Computed values

Within SevenNet-l3i5 (machine-learned potential), Lu2FeO4 (space group I4/mmm) (remark: without LO-TO splitting) is found to have a highest Γ-point phonon frequency of 736 1/cm.
TaCoSi (space group R-3m) was studied in GGA-PBEsol, where its atomic volume equals 14.9 Å³ per atom.
Within rigid-ion Morse (force field), Sc2MnZrO6 (space group R3) is found to have a lowest ω_opt(Γ) (< 0 if imaginary) of 165.1 1/cm.
Within DFT-LDA, W4Se5Te3 (space group Cm) is found to have a calculated direct gap Eg,dir of 1.073 eV.
GdYO4 (space group Cm) was studied in r²SCAN, where its calculated Eg equals 3.90 eV.
Zr2MnIr2RhAl2 (space group P-4m2) was studied in HSE, where its density of states N(E) averaged over approximately EF ± 0.2 eV equals 0.053 states/eV per atom.
Zn6SSe2Te3 (space group Aem2) was studied in HSE, where its configurational energy (Pmm2 ordering taken as zero) equals -0.938 meV/atom.
Within TASK, KRuO3 (space group P2_1/m) is found to have a density of states N(E) averaged over approximately EF ± 0.2 eV of 0.361 states/eV per atom, a degree of spin polarisation around EF of 99.92 % and a highest spin moment of any atom of 0.631 Bohr magnetons.
Within GGA-PBEsol, Y3Sc3Al2N8 (space group R3m) (-0.75% uniaxial strain along [1-100]) is found to have an E_strained − E_unstrained of 0.600 meV/atom and a uniaxial normal stress (compression negative) of -2.229 GPa.
C8H4N2Se2 (space group P2_1/c) (keeping the C8H4N2S2 lattice) was studied in optPBE-vdW, where its harmonic average of the effective mass of holes over crystal directions equals 2.859 mₑ.
Within DD-RSH-CAM, C4H10Cl2N6O4Zn (space group P2_1/c) (at a pressure of 4 GPa) is found to have a calculated direct gap Eg,dir of 8.426 eV.
Within GGA-PBEsol, CoPdNi2Si4 (space group Pm) (-1.5% biaxial strain in the (001) plane) is found to have a density of states N(E) averaged over approximately EF ± 0.2 eV of 0.260 states/eV per atom, an E_strained − E_unstrained of 5.826 meV/atom and an average in-plane stress (σxx + σyy)/2 (tensile > 0) of -4.896 GPa.
Within PET-OMAD-S (machine-learned potential), SnGe4C (space group Cm) is found to have a bulk modulus K of 78 GPa.
Within r2SCANh, SrB2PbO6 (space group R-3) ((0001) in-plane biaxial strain of +3%, no out-of-plane cell relaxation) is found to have a calculated direct gap Eg,dir of 3.707 eV.
Within r²SCAN, CaLiAs (space group P-6m2) is found to have a calculated Eg of 0.65 eV.
BaRh2Sn (space group P6_3/mmc) (under biaxial strain of -3% in the (10-10) plane) was studied in HSE, where its calculated Eg equals 0.00 eV.
BN (space group Fmm2) was studied in HSE06+BSE, where its lowest direct exciton binding energy equals 0.904 eV, its EX (lowest bright state) equals 4.998 eV and its refractive index at 589 nm including excitonic effects equals 2.133. In the lab, BN (hBN, P63/mmc) shows an exciton binding energy of 149 meV, or 0.149 eV (single crystal, optical absorption and cathodoluminescence). In the lab, BN (phase not stated) shows a refractive index of 2.117 (at 589 nm, cation coordination 4, mean if anisotropic).
Within HSE, K2ScH5 (space group P4/mmm) is found to have an elastic stiffness constant C33 of 60.55 GPa, an elastic stiffness constant C44 of 5.67 GPa, a Hill-averaged Poisson ratio of 0.261, a vL (polycrystal) of 4.452 km/s, a polycrystalline transverse sound velocity of 2.531 km/s and a θD from the mean sound velocity of 310.1 K.
Hf5FeZn4 (space group P4/mmm) was studied in SevenNet-l3i5 (machine-learned potential) (remark: doubtful: it relaxed to a cell whose proportions differ from the given one's by over 8%), where its heat of formation equals -0.26 eV/atom.
Within r2SCAN+D3(BJ), α-tetrathiafulvalene (C6H4S4) (space group P2_1/c) (at a pressure of 8 GPa) is found to have an atomic volume of 10.5 Å³ per atom. When C6H4S4 (P21/c) at ambient pressure is measured, the volume is 13.85 Å³/atom (98 K, diffraction).
Nb6Fe7 (space group R-3m) (keeping the Nb6V7 lattice) was studied in GGA-PBEsol, where its density of states N(E) averaged over approximately EF ± 0.4 eV equals 1.227 states/eV per atom, its degree of spin polarisation around EF equals -3.11 % and its highest spin moment of any atom equals 1.928 Bohr magnetons.
Within DFT-LDA, Ga2SeS (space group P-6m2) is found to have a lowest ω_opt(Γ) (< 0 if imaginary) of 16.30 1/cm.
Within SCAN, KCrOsO6 (space group P312) is found to have a highest spin moment of any atom of 2.459 Bohr magnetons.
Au4MnTe4 (space group I-42m) was studied in HSE03, where its highest spin moment of any atom equals 4.394 Bohr magnetons.
Within r2SCAN-L, MnNiSn (space group P6_3/mmc) is found to have a calculated Eg of 0.00 eV.
UCo4B (space group P6/mmm) was studied in GGA-PBEsol (remark: doubtful), where its unit cell dimension a equals 4.799 Å, its unit cell dimension c equals 6.851 Å, its D_calc equals 11.78 g/cm3 and its nearest-neighbor distance averaged over all atoms equals 2.203 Å.
Nb3Mn5Co3Zn (space group P3m1) ([0001] axis strained uniaxially by -0.75%) was studied in GGA-PBEsol, where its average Poisson strain equals 0.232 %.
Within r²SCAN, Cs3K2AuBi2 (space group R-3m) is found to have a harmonic average of the effective mass of holes over crystal directions of 0.885 mₑ.
Within r²SCAN, Ba2SrWO6 (space group C2/m) is found to have an atomic volume of 15.9 Å³ per atom.
U2Ni2In (space group P4/mbm) (under biaxial strain of +0.8% in the (001) plane) was studied in PET-OMat-S (machine-learned potential), where its atomic volume equals 19.3 Å³ per atom.
Within HSE, Lu2SSe2 (space group Immm) ([001] axis strained uniaxially by -1%) is found to have a calculated Eg of 1.79 eV.
Cd2SeTe (space group P3m1) (+1% biaxial strain in the (11-20) plane) was studied in r²SCAN, where its calculated direct gap Eg,dir equals 0.522 eV.